Task: estimate the B3PW91 result for As substituting for Se (site 1 of 2) in beta-SeO2 (Pmc21) (1 in 8).
Answer: calculated largest energy gap near the Fermi level 2.741 eV, calculated gap between the highest occupied and lowest unoccupied levels 1.944 eV, total spin magnetic moment of the cell 1 μB and largest single-site spin moment (m_max) 0.254 μB

Task: estimate the r²SCAN+D3(BJ) result for the P_O defect (next to 2 Mg) in MgAc2O4 (I4/mmm) (1 in 20).
Answer: calculated largest energy gap near the Fermi level 1.197 eV and calculated gap between the highest occupied and lowest unoccupied levels 1.197 eV

Task: estimate the HISS result for CsKSiH6 (F-43m).
Answer: calculated largest energy gap near the Fermi level 3.734 eV and calculated gap between the highest occupied and lowest unoccupied levels 3.734 eV

Q: What does DD-RSH-CAM give for the S_Sn (q = 0) defect (site 3 of 3) in ordered Sn0.75Ge0.25S0.25Se1.75 (P3m1) (48-atom cell)?
A: The calculated largest energy gap near the Fermi level is 0.853 eV and the calculated gap between the highest occupied and lowest unoccupied levels is 0.853 eV.

Task: estimate the hybrid DFT (HSE06) result for the P_Se defect in Cu2HfS2Se (P-1) (1 in 4).
Answer: calculated largest energy gap near the Fermi level 0.948 eV and calculated gap between the highest occupied and lowest unoccupied levels 0.000 eV

Q: What does HSEsol give for the Sb_Cd defect (site 1 of 2) in ordered Mg0.5Cd0.5Te (Cm) (1 in 12)?
A: The calculated largest energy gap near the Fermi level is 1.151 eV, the calculated gap between the highest occupied and lowest unoccupied levels is 1.151 eV, the total spin magnetic moment of the cell is 1 μB and the largest single-site spin moment (m_max) is 0.407 μB.

Q: What does TASK give for the Se_Zn defect in ZnAl2O4 spinel (12.5% Se)?
A: The calculated largest energy gap near the Fermi level is 3.252 eV and the calculated gap between the highest occupied and lowest unoccupied levels is 3.252 eV.

Q: What does HSE03 give for the Ag_Sr defect in Sr2SnO4 (P42/ncm) (1 in 8)?
A: The calculated largest energy gap near the Fermi level is 2.072 eV, the calculated gap between the highest occupied and lowest unoccupied levels is 0.498 eV, the total spin magnetic moment of the cell is 1 μB and the largest single-site spin moment (m_max) is 0.303 μB.
Experiment gives undoped Sr2SnO4 (Cmce) an optical gap of 4.6 eV (roughly, at an unstated temperature, by optical absorption).

Task: estimate the hybrid DFT (HSE06) result for the P_O defect (next to 2 Ti) in Ruddlesden-Popper Sr2TiO4 (I4/mmm) (1 in 20).
Answer: calculated largest energy gap near the Fermi level 1.829 eV, calculated gap between the highest occupied and lowest unoccupied levels 1.829 eV, total spin magnetic moment of the cell 1 μB and largest single-site spin moment (m_max) 0.310 μB
When undoped Sr2TiO4 (I4/mmm) is measured, the band gap is 3.52 eV (powder, 295 K, diffuse reflectance).

Task: estimate the hybrid DFT (HSE06) result for the Au_Ag defect in 2H delafossite AgAlO2 (1 in 8).
Answer: calculated largest energy gap near the Fermi level 2.469 eV and calculated gap between the highest occupied and lowest unoccupied levels 2.469 eV
Experimentally, AgAlO2 (Pna21) has an optical gap of 2.8 eV (give or take 0.1, at an unstated temperature, by diffuse reflectance, on a powder).

Q: What does hybrid DFT (HSE06) give for the Zn_Mg (q = 0) defect (site 1 of 2) in ordered Mg0.25Cd0.375Zn0.375O (Pm) (32-atom cell)?
A: The calculated largest energy gap near the Fermi level is 1.968 eV and the calculated gap between the highest occupied and lowest unoccupied levels is 1.968 eV.

Task: estimate the mTASK result for the Sn_Al defect in CuHg2AlTe4 (Pmn21) (1 in 4).
Answer: calculated largest energy gap near the Fermi level 0.361 eV and calculated gap between the highest occupied and lowest unoccupied levels 0.000 eV

Q: What does DFT (r2SCAN) give for SrCuCrS3 (P21/m)?
A: The calculated largest energy gap near the Fermi level is 0.510 eV and the calculated gap between the highest occupied and lowest unoccupied levels is 0.510 eV.

Q: What does vdW-DF-C09 give for the Mo_Al defect (site 1 of 3) in Al4CO4 (Cmc21) (1 in 24)?
A: The calculated largest energy gap near the Fermi level is 2.711 eV and the calculated gap between the highest occupied and lowest unoccupied levels is 0.116 eV.

Q: What does hybrid DFT (HSE06) give for KNbO3 (Pm)?
A: The calculated largest energy gap near the Fermi level is 3.615 eV and the calculated gap between the highest occupied and lowest unoccupied levels is 3.615 eV.

Task: estimate the DFT (r2SCAN) result for ordered CuAlS0.5Se1.5 (C2).
Answer: calculated largest energy gap near the Fermi level 1.675 eV and calculated gap between the highest occupied and lowest unoccupied levels 1.675 eV

Task: estimate the DFT (PBEsol) result for Sr7TaO8 (Fmm2) (close pair).
Answer: calculated largest energy gap near the Fermi level 2.274 eV and calculated gap between the highest occupied and lowest unoccupied levels 0.000 eV

Task: estimate the hybrid DFT (HSE06) result for the Pb_Sn defect in K2SrSnBr6 (R3) (1 in 4).
Answer: calculated largest energy gap near the Fermi level 4.183 eV and calculated gap between the highest occupied and lowest unoccupied levels 4.183 eV

Q: What does hybrid DFT (HSE06) give for Rb2MnHgCl6 (I4/mmm) (remark: not the ground state)?
A: The calculated largest energy gap near the Fermi level is 1.547 eV, the calculated gap between the highest occupied and lowest unoccupied levels is 1.547 eV and the largest single-site spin moment (m_max) is 4.599 μB.

Task: estimate the DFT (r2SCAN) result for the V_P (q = 0) defect (8-fold site) in Ba2MgP2 (Cmc21) (30-atom cell) (remark: doubtful: the moment doesn't fit the electron count, so bands are partly filled on this k-mesh).
Answer: calculated largest energy gap near the Fermi level 0.558 eV and calculated gap between the highest occupied and lowest unoccupied levels 0.000 eV

Task: estimate the DFT (r2SCAN) result for the Pb_Mn defect in CsMnTe2 (P-1) (1 in 8) (remark: doubtful: the moment doesn't fit the electron count, so bands are partly filled on this k-mesh).
Answer: calculated largest energy gap near the Fermi level 0.302 eV and calculated gap between the highest occupied and lowest unoccupied levels 0.000 eV

Task: estimate the hybrid DFT (HSE06) result for the Hg_In defect (site 1 of 4) in In4Al3P6As (R3m) (1 in 12).
Answer: calculated largest energy gap near the Fermi level 1.579 eV and calculated gap between the highest occupied and lowest unoccupied levels 0.000 eV

Task: estimate the HISS result for the Cu_Mg defect in wolframite-type MgWO4 (25% Cu).
Answer: calculated largest energy gap near the Fermi level 4.253 eV, calculated gap between the highest occupied and lowest unoccupied levels 4.253 eV, total spin magnetic moment of the cell 1 μB and largest single-site spin moment (m_max) 0.842 μB
When undoped MgWO4 (wolframite, P2/c) is measured, the band gap is 4.06 eV (direct, optical absorption).

Q: What does r²SCAN+D3(BJ) give for the Si_As defect (site 3 of 6) in In2Al5As6Sb (R3m) (4.17% Si) (remark: doubtful)?
A: The calculated largest energy gap near the Fermi level is 0.333 eV.